First-principles data

| Formula | Symmetry | Case | Functional | Remark | Result | experiment |
|---|---|---|---|---|---|---|
| orthorhombic ThPd | Pnma, #62 | Au-on-Pd substitution, 1 in every 16 substituted | r²SCAN | - | substitution energy 0.1 eV | - |
| diamond-cubic Ge | Fd-3m | - | GGA-PBEsol | - | density of states within about 0.4 eV of the Fermi level 0.041 states/eV per atom | - |
| tetragonal Si2C3 | I-4m2, #119 | neutral He at an interstitial site, simulation box of 50 atoms | HSE06@PBE | - | computed widest gap near the Fermi level 2.414 eV; computed gap between filled and empty levels 2.414 eV | - |
| rhombohedral TlBiSeTe | R3m, #160 | - | optB88-vdW | doubtful: the gap is so narrow that the bands may be inverted | electron effective mass 0.10 m_e | - |
| Nb2C | - | (10-10) film, about 11 Å thick, with Ta for the outermost Nb | LDA | - | computed band gap 0.0 eV | - |
| cubic Li3Ag | Pm-3m, #221 | - | PET-MAD-S 1.6 (machine-learned potential) | doubtful: the cell and its end members may not have kept one structure | energy of mixing from Li and Ag in the Fm-3m structure -94.07 meV/atom | - |
| tetragonal CdMgZn2Se4 | P-42m, #111 | neutral Zn monovacancy, simulation box of 32 atoms | GGA-PBE | doubtful: the moment doesn't fit the electron count, so bands are partly filled on this k-mesh | net spin moment of the cell 0.886 μB; largest spin moment on one atom 0.094 μB | - |
| Ta2O5 | Cmmm | (010) surface, 19.7 Å film | GGA-PBE | - | surface energy 0.6 J/m2 | - |
| monoclinic Ga3AlPAs3 (010) surface | Cm, #8 | 6.0 Å thin film | PET-OMat-S (machine-learned potential) | - | surface energy 0.7 J/m2 | - |
| orthorhombic Na2BaSi4 | Ima2, #46 | - | GGA-PBE | - | lattice constant a 9.557 Å; lattice constant b 18.11 Å; lattice constant c 8.572 Å | a = 9.524, b = 17.98, c = 8.57 Å (296 K, diffraction, on the paper's own axes) |
| β-tin Si | - | neutral vacancy, 32-atom host supercell, chemical potentials taken from the elemental phases | GGA-PBE | doubtful: it includes the strain energy of another functional's geometry | formation energy 0.9 eV | Si (Fd-3m): vacancy formation energy = 3.95 eV (single crystal, from unified metal diffusion and crystal growth defect data) |
| wurtzite AlSb | P63mc | (10-10) surface, 15.1 Å film | HSE06@PBE | - | ionization potential 5.1 eV | AlSb (phase not stated): ionisation energy = 5.22 eV (photothreshold) |
| tetragonal MnCoAl2 | P4/mmm, #123 | - | GGA-PBEsol | - | magnetic moment 0.4 μB/atom | - |
| rhombohedral Ni2Cu5 (11-20) surface | R-3m, #166 | 5.1 Å thin film | GGA-PBE | - | magnetic moment 0.1 μB/atom | - |
| trigonal ZrTe2 | P-3m1, #164 | atomically thin sheet, 1L nanosheet | optB88-vdW | doubtful: it includes the strain energy of another functional's geometry | formation energy -0.8 eV/atom | - |
| rhombohedral NaBiTiSnO6 | R3, #146 | - | GGA-PBEsol | - | bulk modulus 142 GPa | - |
| cubic Cr3Ga | Pm-3n, #223 | Ge-on-Ga substitution, with 25% germanium | GGA-PBEsol | - | lattice constant a 4.533 Å; mean distance from the doped site to its 12 nearest neighbours 2.532 Å; change in volume per atom -0.083 % | - |
| triclinic Ga4PAsSb2 | P1, #1 | - | WC | - | density of states within about 0.4 eV of the Fermi level 0.045 states/eV per atom | - |
| orthorhombic Sr2SbVO6 | Amm2, #38 | - | GGA-PBEsol | - | magnetic moment 0.1 μB/atom | - |
| monoclinic Cd2BiSbGa2S8 | C2, #5 | - | GGA-PBEsol | - | volume 25 Å³/atom | - |
| hexagonal MgZnNF (11-20) surface | P-6m2, #187 | 5.3 Å thin film | HSEsol | - | computed band gap 2.4 eV | - |
| chlorargyrite (AgCl) | - | (001) slab, 16.3 Å thin film | PBE0@PBE | - | computed band gap 3.2 eV | bulk AgCl (Fm-3m): band gap = 3.25 eV (0 K, indirect) |
| orthorhombic GaAlAs2 (100) surface | Pmn21, #31 | 8.1 Å thin film | LDA | doubtful: it includes the strain energy of another functional's geometry | surface energy 0.8 J/m2 | - |
| monoclinic AlIn2P2As | Cm, #8 | - | PET-MAD-S 1.6+D3(BJ) (machine-learned potential) | - | volume 24 Å³/atom | - |
| tetragonal Co2CdSi (110) surface | P4/mmm, #123 | 7.9 Å thin film | GGA-PBEsol | - | density of states within about 0.2 eV of the Fermi level 1.204 states/eV per atom | - |
| trigonal InGaSb2 (11-20) surface | P3m1, #156 | 9.1 Å thin film | r²SCAN | - | ionization potential 5.0 eV | - |
| trigonal Nb2Mn (0001) surface | P-3m1, #164 | 8.5 Å thin film | GGA-PBEsol | doubtful | density of states within about 0.2 eV of the Fermi level 0.878 states/eV per atom | - |
| TaIn | Pm-3m | - | GGA-PBE | - | density of states within about 0.4 eV of the Fermi level 1.027 states/eV per atom; Drude plasma energy (mean over directions) 6.020 eV; resistivity times mean free path, ρλ (mean over directions) 7.333 10⁻¹⁶ Ω m²; energy of mixing from Ta and In in the Im-3m structure 533.0 meV/atom | - |
| orthorhombic SrCaGe | Pnma, #62 | - | revTPSS | doubtful: it includes the strain energy of another functional's geometry | formation energy -0.7 eV/atom | - |
| rhombohedral Zr3C2 | R-3c, #167 | - | r²SCAN | - | formation energy -0.8 eV/atom | - |
| HfRuTiN3 | Imm2 | (010) surface, 8.3 Å film | GGA-PBEsol | - | mean distance to the nearest neighbour 2.034 Å; distance between the film's outermost nuclei 6.539 Å; shortest distance between two atoms 1.961 Å | - |
| IrCoSi4 | P4/mmm | - | PET-OMAD-S (machine-learned potential) | - | volume 14 Å³/atom | - |